DFT results

mBJ gives AgMn2TlTe4 in I-42m a calculated band gap of 1.04 eV.

HISS predicts that Sc2PdLi in Immm has a calculated band gap of 0.00 eV.

DD-RSH-CAM predicts that thortveitite-type Sc2Ge2O7 in C2/m (-1.5% biaxial strain in the (100) plane) has a calculated band gap of 8.12 eV.

HSE06 gives MgZn2O3 in I-4m2 (+2% biaxial strain in (001), no Poisson relaxation) a calculated band gap of 3.06 eV. In experiments on MgZn2O3 (alloy, P63mc), the band gap is 3.99 eV (film, optical transmission).

vdW-DF3-opt1 gives Ti2Mo2Se5Te3 in P3m1 a calculated band gap of 0.00 eV.

PBEsol predicts that marcasite-type iron diselenide (+3% biaxial strain in (010), no Poisson relaxation) has a calculated band gap of 0.26 eV. Experiment gives unstrained FeSe2 (orthorhombic, Pnnm) a band gap of 1.0 eV.

optB88-vdW gives YCu2As2 in P-3m1 a calculated band gap of 0.00 eV.

HSE06 gives Zr2Ti3WC6 in P4/mmm a calculated band gap of 0.00 eV.